Calculated properties

Calculations on the (100) surface of PdNiGe2 (Pmn21) (8.8 Å film) with DFT-r2SCAN yield a vacuum work function of 4.67 eV. Calculations on the (010) face of orthorhombic palladium monosilicide (6.9 Å slab) with DFT-PBEsol yield a vacuum work function of 4.68 eV. Calculations on the (10-10) face of ZrN (zirconium mononitride) (P6_3/mmc, no. 194) (11.0 Å slab) with DFT-r2SCAN yield a vacuum work function of 4.00 eV. When ZrN (Fm-3m) is measured, the work function is 3.9 eV. Calculations on a (001) thin film of AuNiSn (~12 Å thick) with AM05 yield a vacuum work function of 4.27 eV. With revPBE, we obtain for the (001) face of tetragonal rutile vanadium dioxide (4.2 Å slab) a vacuum work function of 4.39 eV. In experiments on VO2 (P21/c), the work function is 4.81 eV. With DFT (LDA), we obtain for an isolated sheet of HfSeTe (P3m1, no. 156) (4-layer slab) (remark: doubtful) a vacuum work function of 5.12 eV. Calculations on the (110) face of body-centered cubic niobium metal (6.9 Å slab) with optB86b-vdW yield a vacuum work function of 4.78 eV. As measured, it has a work function of 4.63 eV ((110) face). With DFT (LDA), we obtain for an isolated sheet of ZrSnS2Se2 (Pm, no. 6) (1 layer thick) a vacuum work function of 6.11 eV.